hexagonal Rb₄Au₆S₅ (space group P6̄2c, hexagonal) by r2SCAN+rVV10 → V/N 28 Å³/atom; vs experimental value: volume = 28.63 Å³/atom (diffraction)
tetragonal CaAu₂ZnGa (space group I4̄m2, tetragonal) by DFT-r2SCAN → V/N 20 Å³/atom
triclinic CsC₄O₃N₂H₄I (space group P1̄, triclinic) by DFT-r2SCAN → V/N 16 Å³/atom; vs experimental value: volume = 15.54 Å³/atom (293 K, diffraction)
cubic Mn₄GaSe₈ (space group F4̄3m, cubic) by DFT-r2SCAN → V/N 22 Å³/atom
trigonal Tl₃CdNp₂O₉ (space group P3̄m1, trigonal) by r2SCAN+U → V/N 16 Å³/atom
orthorhombic KCuAm₂S₄ (space group Cmcm, orthorhombic) by DFT-r2SCAN → V/N 24 Å³/atom
cubic LiCaCoH₆ (space group F4̄3m, cubic) by DFT-r2SCAN → V/N 9 Å³/atom
monoclinic Sr₂AgSb₂ (space group C2/m, monoclinic) by r2SCAN+rVV10 → V/N 31 Å³/atom
monoclinic AsOF (space group P2₁/c, monoclinic) by r2SCAN+rVV10 → V/N 16 Å³/atom
CaPdSi (space group Pnma) by DFT-r2SCAN → V/N 19 Å³/atom
ScMnCoGe2 (space group I-4m2) by DFT-r2SCAN → V/N 15 Å³/atom
orthorhombic NH₄(H₂O₂)F (space group Pnma, orthorhombic) by r2SCAN+rVV10 → V/N 8 Å³/atom
orthorhombic Co₂Ni₅Pt (space group Pbam, orthorhombic) by DFT-r2SCAN → V/N 11 Å³/atom
trigonal NaAgIrF₆ (space group P3̄1c, trigonal) by DFT-r2SCAN → V/N 15 Å³/atom
rhombohedral LaPdCuAu (space group R3m, rhombohedral) by DFT-r2SCAN → V/N 21 Å³/atom
monoclinic Ba₈AgAu₂P (space group P2/m, monoclinic) by DFT-r2SCAN → V/N 49 Å³/atom